DFT results

Cd₂Zn₃MgS₄Se₂ (P1) | r2SCAN | photon energy at which the absorption coefficient reaches 10 μm⁻¹: 3.730 eV | R at 589 nm: 19.16 % | index of refraction at 589 nm: 2.557 | optical extinction coefficient at a wavelength of 589 nm: 0.003 | index of refraction at 193 nm: 2.480 | optical extinction coefficient at a wavelength of 193 nm: 1.532
Zn₂Mg₂CdO₅ (C2) | N12 | photon energy at which the absorption coefficient reaches 10 μm⁻¹: 3.010 eV | R at 589 nm: 13.53 % | index of refraction at 589 nm: 2.126 | optical extinction coefficient at a wavelength of 589 nm: 0.251 | index of refraction at 193 nm: 2.009 | optical extinction coefficient at a wavelength of 193 nm: 0.530
chalcopyrite ZnSiAs2 (I-42d) | PBEsol | photon energy at which the absorption coefficient reaches 10 μm⁻¹: 1.952 eV | R at 589 nm: 45.06 % | index of refraction at 589 nm: 4.899 | optical extinction coefficient at a wavelength of 589 nm: 0.932 | index of refraction at 193 nm: 1.227 | optical extinction coefficient at a wavelength of 193 nm: 2.590; vs observed: refractive index 3.1 (experimental value quoted from a compilation)
GaAl₃Se₂S₂Te₂ (P1) | HSE06 | photon energy at which the absorption coefficient reaches 10 μm⁻¹: 3.631 eV | R at 589 nm: 18.05 % | index of refraction at 589 nm: 2.477 | optical extinction coefficient at a wavelength of 589 nm: 0.000 | index of refraction at 193 nm: 2.534 | optical extinction coefficient at a wavelength of 193 nm: 2.041
Cu2AlBS4 (C2) | HSE06 | photon energy at which the absorption coefficient reaches 10 μm⁻¹: 4.165 eV | R at 589 nm: 18.45 % | index of refraction at 589 nm: 2.506 | optical extinction coefficient at a wavelength of 589 nm: 0.000 | index of refraction at 193 nm: 2.510 | optical extinction coefficient at a wavelength of 193 nm: 1.344
sodium thiophosphate (Pmn2₁) | r2SCAN | photon energy at which the absorption coefficient reaches 10 μm⁻¹: 4.400 eV | R at 589 nm: 10.98 % | index of refraction at 589 nm: 1.991 | optical extinction coefficient at a wavelength of 589 nm: 0.000 | optical extinction coefficient at a wavelength of 193 nm: 1.063
BaSiS3 (C2/m) | r2SCAN | photon energy at which the absorption coefficient reaches 10 μm⁻¹: 3.946 eV | R at 589 nm: 16.27 % | index of refraction at 589 nm: 2.352 | optical extinction coefficient at a wavelength of 589 nm: 0.000 | index of refraction at 193 nm: 2.631 | optical extinction coefficient at a wavelength of 193 nm: 1.345
SnBi₄SiO₁₀ (Cm) | PBEsol | photon energy at which the absorption coefficient reaches 10 μm⁻¹: 3.193 eV | R at 589 nm: 19.34 % | index of refraction at 589 nm: 2.570 | optical extinction coefficient at a wavelength of 589 nm: 0.001 | index of refraction at 193 nm: 2.510 | optical extinction coefficient at a wavelength of 193 nm: 1.497
HfS₂Cl₂ (C2/m) | HSE06+D3(BJ) | photon energy at which the absorption coefficient reaches 10 μm⁻¹: 4.375 eV | R at 589 nm: 15.52 % | index of refraction at 589 nm: 2.300 | optical extinction coefficient at a wavelength of 589 nm: 0.000 | index of refraction at 193 nm: 2.756 | optical extinction coefficient at a wavelength of 193 nm: 1.356
CaTeMoO₆ (P4̄2₁m) | rev-vdW-DF2 | photon energy at which the absorption coefficient reaches 10 μm⁻¹: 3.179 eV | R at 589 nm: 17.85 % | index of refraction at 589 nm: 2.463 | optical extinction coefficient at a wavelength of 589 nm: 0.000 | index of refraction at 193 nm: 2.405 | optical extinction coefficient at a wavelength of 193 nm: 1.396
Mg₂SbAsSe₆ (R3) | HSE06+D3 | photon energy at which the absorption coefficient reaches 10 μm⁻¹: 2.475 eV | R at 589 nm: 25.53 % | index of refraction at 589 nm: 3.042 | optical extinction coefficient at a wavelength of 589 nm: 0.004 | index of refraction at 193 nm: 2.263 | optical extinction coefficient at a wavelength of 193 nm: 1.442
LuYS₃ (Cmcm) | PBEsol | photon energy at which the absorption coefficient reaches 10 μm⁻¹: 2.522 eV | R at 589 nm: 29.60 % | index of refraction at 589 nm: 3.356 | optical extinction coefficient at a wavelength of 589 nm: 0.309 | index of refraction at 193 nm: 1.906 | optical extinction coefficient at a wavelength of 193 nm: 2.018
Pb₃SnSe₂Te₂ (Imm2) | HSE06 | photon energy at which the absorption coefficient reaches 10 μm⁻¹: 1.375 eV | R at 589 nm: 57.05 % | index of refraction at 589 nm: 5.964 | optical extinction coefficient at a wavelength of 589 nm: 2.655 | index of refraction at 193 nm: 1.076 | optical extinction coefficient at a wavelength of 193 nm: 1.337
Sr₂GeAs₂ (P2₁/c) | r2SCAN | photon energy at which the absorption coefficient reaches 10 μm⁻¹: 1.430 eV | R at 589 nm: 36.60 % | optical extinction coefficient at a wavelength of 589 nm: 1.145 | index of refraction at 193 nm: 1.428 | optical extinction coefficient at a wavelength of 193 nm: 1.962
Ag₆AsPO₈ (R3) | HSE06 (remark: doubtful) | photon energy at which the absorption coefficient reaches 10 μm⁻¹: 4.696 eV | R at 589 nm: 9.430 % | index of refraction at 589 nm: 1.886 | optical extinction coefficient at a wavelength of 589 nm: 0.010 | index of refraction at 193 nm: 2.171 | optical extinction coefficient at a wavelength of 193 nm: 0.510
Mg2AgInS4 (Fmm2) | evGW0@r²SCAN | photon energy at which the absorption coefficient reaches 10 μm⁻¹: 4.204 eV | R at 589 nm: 14.25 % | index of refraction at 589 nm: 2.213 | optical extinction coefficient at a wavelength of 589 nm: 0.000 | index of refraction at 193 nm: 2.408 | optical extinction coefficient at a wavelength of 193 nm: 1.152
Zn2SnGeN4 (Pmn21) | mBJ | photon energy at which the absorption coefficient reaches 10 μm⁻¹: 3.735 eV | R at 589 nm: 17.64 % | index of refraction at 589 nm: 2.431 | optical extinction coefficient at a wavelength of 589 nm: 0.189 | index of refraction at 193 nm: 2.491 | optical extinction coefficient at a wavelength of 193 nm: 0.905
Ca₄H₇F (P4̄3m) | PBEsol | photon energy at which the absorption coefficient reaches 10 μm⁻¹: 3.628 eV | R at 589 nm: 12.37 % | index of refraction at 589 nm: 2.081 | optical extinction coefficient at a wavelength of 589 nm: 0.085 | index of refraction at 193 nm: 1.864 | optical extinction coefficient at a wavelength of 193 nm: 0.844
YBi2ScO6 (P1) | HSE06 | photon energy at which the absorption coefficient reaches 10 μm⁻¹: 4.105 eV | R at 589 nm: 15.34 % | index of refraction at 589 nm: 2.288 | optical extinction coefficient at a wavelength of 589 nm: 0.000 | index of refraction at 193 nm: 2.681 | optical extinction coefficient at a wavelength of 193 nm: 1.337
CuNO3 (R-3c) | mBJ | photon energy at which the absorption coefficient reaches 10 μm⁻¹: 0.743 eV | R at 589 nm: 73.55 % | index of refraction at 589 nm: 0.405 | optical extinction coefficient at a wavelength of 589 nm: 2.037 | index of refraction at 193 nm: 1.767 | optical extinction coefficient at a wavelength of 193 nm: 0.811
ilmenite-type MgGeO3 (R-3), Ni substituting for Mg, 1 in 8 | PBEsol | photon energy at which the absorption coefficient reaches 10 μm⁻¹: 4.249 eV | R at 589 nm: 11.78 % | index of refraction at 589 nm: 2.045 | optical extinction coefficient at a wavelength of 589 nm: 0.000 | index of refraction at 193 nm: 2.204 | optical extinction coefficient at a wavelength of 193 nm: 0.496
VIn3O6 (R3) | r2SCAN | photon energy at which the absorption coefficient reaches 10 μm⁻¹: 3.410 eV | R at 589 nm: 14.64 % | index of refraction at 589 nm: 2.238 | optical extinction coefficient at a wavelength of 589 nm: 0.057 | index of refraction at 193 nm: 2.232 | optical extinction coefficient at a wavelength of 193 nm: 1.228
BaLaCuS3 (Cmcm) | PBEsol | photon energy at which the absorption coefficient reaches 10 μm⁻¹: 2.781 eV | R at 589 nm: 25.92 % | index of refraction at 589 nm: 3.070 | optical extinction coefficient at a wavelength of 589 nm: 0.110 | index of refraction at 193 nm: 2.160 | optical extinction coefficient at a wavelength of 193 nm: 1.766
L-Mg₂NF | r2SCAN | photon energy at which the absorption coefficient reaches 10 μm⁻¹: 4.316 eV | R at 589 nm: 9.511 % | index of refraction at 589 nm: 1.892 | optical extinction coefficient at a wavelength of 589 nm: 0.000 | index of refraction at 193 nm: 2.036 | optical extinction coefficient at a wavelength of 193 nm: 0.588
Cu₂La₂SO₃ (R3̄m) | PBEsol | photon energy at which the absorption coefficient reaches 10 μm⁻¹: 2.616 eV | R at 589 nm: 21.52 % | index of refraction at 589 nm: 2.731 | optical extinction coefficient at a wavelength of 589 nm: 0.018 | index of refraction at 193 nm: 1.970 | optical extinction coefficient at a wavelength of 193 nm: 1.222
MgGe₂O₃ (C2/m) | PBEsol | photon energy at which the absorption coefficient reaches 10 μm⁻¹: 2.653 eV | R at 589 nm: 20.76 % | index of refraction at 589 nm: 2.674 | optical extinction coefficient at a wavelength of 589 nm: 0.007 | index of refraction at 193 nm: 1.910 | optical extinction coefficient at a wavelength of 193 nm: 1.175
Na₂RaSiS₄ (I4̄2m) | r2SCAN | photon energy at which the absorption coefficient reaches 10 μm⁻¹: 4.513 eV | R at 589 nm: 13.22 % | index of refraction at 589 nm: 2.143 | optical extinction coefficient at a wavelength of 589 nm: 0.000 | index of refraction at 193 nm: 2.313 | optical extinction coefficient at a wavelength of 193 nm: 1.300
Y₂SrF₈ (C2/m) | PBEsol | photon energy at which the absorption coefficient reaches 10 μm⁻¹: 8.311 eV | R at 589 nm: 5.668 % | index of refraction at 589 nm: 1.625 | optical extinction coefficient at a wavelength of 589 nm: 0.000 | index of refraction at 193 nm: 1.806 | optical extinction coefficient at a wavelength of 193 nm: 0.000
HfGe₃O₈ (P2) | PBEsol | photon energy at which the absorption coefficient reaches 10 μm⁻¹: 4.296 eV | R at 589 nm: 14.85 % | index of refraction at 589 nm: 2.254 | optical extinction coefficient at a wavelength of 589 nm: 0.000 | index of refraction at 193 nm: 2.556 | optical extinction coefficient at a wavelength of 193 nm: 0.940
lutetium stannate (Fd3̄m) | HSE03 | photon energy at which the absorption coefficient reaches 10 μm⁻¹: 5.655 eV | R at 589 nm: 10.78 % | index of refraction at 589 nm: 1.978 | optical extinction coefficient at a wavelength of 589 nm: 0.000 | index of refraction at 193 nm: 2.290 | optical extinction coefficient at a wavelength of 193 nm: 0.460
Ag₂CaSiS₄ (I222) | r²SCAN0 | photon energy at which the absorption coefficient reaches 10 μm⁻¹: 4.391 eV | R at 589 nm: 16.25 % | index of refraction at 589 nm: 2.350 | optical extinction coefficient at a wavelength of 589 nm: 0.000 | index of refraction at 193 nm: 2.776 | optical extinction coefficient at a wavelength of 193 nm: 1.325
Ga₂GeO₅ (Pnnm) | PBEsol | photon energy at which the absorption coefficient reaches 10 μm⁻¹: 4.305 eV | R at 589 nm: 10.51 % | index of refraction at 589 nm: 1.960 | optical extinction coefficient at a wavelength of 589 nm: 0.000 | index of refraction at 193 nm: 2.103 | optical extinction coefficient at a wavelength of 193 nm: 0.522